First-principles data

crystal; symmetry; case; method; result; experiment
orthorhombic silica (SiO2); Cmce; +1.5% [010] uniaxial strain; HSE06@PBE; calculated lowest direct bandgap 7.174 eV; unstrained SiO2 (P42/mnm): optical gap 8.75 eV (single crystal, 290 K, optical absorption threshold)
LaAu2Si2; I4/mmm; -; PBE; V/N 20 A^3/atom; volume 19.15 Å³/atom (diffraction)